| formula | space group | system | theory | calculated band gap E$_g$ [eV] | lab value |
|---|---|---|---|---|---|
| hexagonal diamond silicon | P6$_3$/mmc | (0001) in-plane biaxial strain of +3.6% | SCC-DFTB (tight binding) | 0.67 | unstrained Si (4-layer polytype, P63/mmc): band gap 1.2 eV (optical transmission) |
| tetragonal barium zirconium titanium oxide Ba$_3$ZrTi$_2$O$_9$ | P4mm | (001) in-plane biaxial strain of +0.75% | r²SCAN | 2.15 | - |
| rhombohedral gallium aluminum oxide GaAlO$_3$ | R3m | - | PBEsol | 2.96 | GaAlO3 (alloy, R-3c): band gap 6.45 eV (film, XPS energy-loss onset) |
| rhombohedral GaAl$_6$As$_5$Sb$_2$ | R3m | - | r²SCAN | 0.52 | - |
| Cd3TeS2 | Cmc21 | +3.6% uniaxial strain along [100] | HSE06@PBE | 1.67 | - |
| orthorhombic lead hafnium niobium oxide Pb$_3$HfNb$_2$O$_9$ | Cmmm | (001) in-plane biaxial strain of +0.5% | PBEsol | 0.00 | - |
| LaYGeI$_2$ | - | 2D form, strained +0.75% along both in-plane axes | HSE06@PBE | 0.80 | - |
| tungsten ditelluride | - | 2D form | HSE06 | 1.73 | - |